- Al₂GaN₃ (space group No. 156), +4.5% [112̄0]/[11̄00] shear strain: HSE06@PBE calculated lowest direct bandgap 4.150 eV; vs lab value: Al2GaN3 (alloy, P63mc): band gap = 4.87 eV (film, optical transmittance and reflectance)